Computed values

Q: What does HSE06 give for Zr2VMo [Fm-3m] (remark: not the ground state; doubtful)?
A: The V/N is 18.9 Å³/atom.

Q: What does PBEsol give for Ba3In2As3P [C2] (external pressure of 2 GPa) (remark: without LO-TO splitting)?
A: The maximum zone-center phonon frequency (no LO-TO splitting) is 310 cm-1.

Q: What does OFR2 give for MgNiO2 [P4/mmm]?
A: The mean density of states in a window of roughly ±0.4 eV centred on E_F is 0.118 states/eV per atom, the degree of spin polarisation around E_F is 5.08 % and the maximum local spin moment is 1.632 μB.

Task: estimate the HSE06 result for TaZnBi [I4/mmm].
Answer: bulk elastic modulus 84 GPa

Q: What does BLYP give for TiIrMgAl [F-43m]?
A: The formation energy is -0.71 eV/atom.

Task: estimate the PBEsol result for Na2TeF6 [P-31m].
Answer: C33 55.50 GPa, C44 29.62 GPa, ν (Hill average) 0.290, longitudinal sound velocity v_l (polycrystalline) 4.240 km s⁻¹, polycrystalline transverse sound velocity 2.305 km s⁻¹ and θ_D from elastic constants 312.6 K

Q: What does LDA (VWN) give for NbF4 [I4/mmm]?
A: The mean density of states in a window of roughly ±0.4 eV centred on E_F is 0.630 states/eV per atom.

Task: estimate the HSE06 result for Pb2CaBiBr2Cl [P4/mmm].
Answer: bulk elastic modulus 31 GPa

Q: What does RPA@r2SCAN give for CaPdGa2Pb [I4mm] (remark: doubtful: it includes the strain energy of another functional's geometry)?
A: The formation energy is -0.47 eV/atom.

Task: estimate the PBEsol result for NiAl [Pmmn].
Answer: unit-cell edge length a 2.696 angstrom, lattice constant b 3.592 angstrom, lattice parameter c 5.036 angstrom, crystal density 5.833 g cm⁻³ and average distance from each atom to its closest neighbor 2.442 angstrom
When NiAl (B2, Pm-3m) is measured, the density is 5.9 g/cm³.

Task: estimate the HSE06 result for Ag3Sc2InSe6 [C2/m] (remark: doubtful).
Answer: average electron effective mass 0.68 m_0

Task: estimate the HSE06 result for In4N2PAs [Pmm2].
Answer: V/N 20.6 Å³/atom

Task: estimate the rVV10 result for Ti2Ge [P4/nmm].
Answer: mean density of states in a window of roughly ±0.2 eV centred on E_F 0.913 states/eV per atom

Q: What does HSE06 give for Ag2O3 [Fdd2] ((100) plane strained biaxially by -3%)?
A: The softest optical mode frequency at q = 0 (negative if unstable) is 117.0 cm-1.

Q: What does r2SCAN give for Ga8PAs7 [R3m]?
A: The formation energy is -0.46 eV/atom.

Q: What does PET-OMAD-S (machine-learned potential) give for Ag2HgSnS2Se2 [Fmm2]?
A: The softest optical mode frequency at q = 0 (negative if unstable) is 24.00 cm-1.

Q: What does PBEsol give for AuAlSnS4 [I-4]?
A: The V/N is 22.8 Å³/atom.

Q: What does PBEsol give for La4SiGeS2 [I-4m2]?
A: The G_VRH is 38.77 GPa, the Hill-averaged Young's modulus is 98.23 GPa, the C11 is 160.8 GPa, the C12 is 26.50 GPa, the C13 is 21.81 GPa and the C33 is 170.2 GPa.

Task: estimate the PET-OMAD-S (machine-learned potential) result for Hg3Zn5S5Se3 [P3m1] ((0001) plane strained biaxially by +1.2%).
Answer: E(ε) − E(0) 2.128 meV per atom and avg. in-plane stress (+ = tension) 1.250 GPa

Q: What does PET-OMAD-S (machine-learned potential) give for Ti3Nb [Cmcm]?
A: The formation energy is 0.05 eV/atom.

Q: What does PET-OMAD-S (machine-learned potential) give for Al2NP [P-4m2]?
A: The G_VRH is 65.60 GPa, the Hill-averaged Young's modulus is 167.1 GPa, the C11 is 230.5 GPa, the C12 is 44.23 GPa, the C13 is 96.07 GPa and the C33 is 175.9 GPa.

Task: estimate the PET-OMAD-S (machine-learned potential) result for GaB3N4 [P-43m].
Answer: longitudinal sound velocity v_l (polycrystalline) 11.52 km s⁻¹, polycrystalline transverse sound velocity 7.035 km s⁻¹ and θ_D from elastic constants 1202 K

Q: What does B1WC give for N [Immm]?
A: The calculated E_g (direct) is 9.399 eV.
In the lab, N2 (Pa-3) shows an optical gap of 8.5 eV (film, 6 K, VUV absorption).

Task: estimate the r2SCAN+D3(BJ) result for In2SSe2 [R-3m].
Answer: formation energy -0.70 eV/atom

Task: estimate the PET-MAD-S 1.6 (machine-learned potential) result for WMoRu6 [P-6m2].
Answer: formation energy -0.09 eV/atom

Q: What does PBEsol give for HfSi2GeO8 [Cmm2]?
A: The polycrystalline transverse sound velocity is 4.732 km s⁻¹ and the θ_D from elastic constants is 742.4 K.

Task: estimate the LDA result for GaAlPN [P-4m2] (remark: doubtful: it includes the strain energy of another functional's geometry).
Answer: formation energy -0.63 eV/atom

Task: estimate the SOGGA result for PtB [P63/mmc].
Answer: mean density of states in a window of roughly ±0.2 eV centred on E_F 0.512 states/eV per atom and mean magnitude of the group velocity on the Fermi surface 5.258 10⁵ m/s

Q: What does B3LYP give for RbVI3 [P63/mmc] (remark: not the ground state)?
A: The V/N is 43.3 Å³/atom.
Experimentally, RbVI3 (P63cm) has a volume of 37.76 Å³/atom (diffraction).

Task: estimate the PET-MAD-S 1.6 (machine-learned potential) result for MgHgTe2 [Pmn21].
Answer: V/N 34.6 Å³/atom

Q: What does HSE06 give for In2BiSb [P-4m2]?
A: The V/N is 36.7 Å³/atom.

Task: estimate the PET-OMAD-S+D3(BJ) (machine-learned potential) result for HfSn2S6 [R-3] (external pressure of 2 GPa).
Answer: V/N 20.1 Å³/atom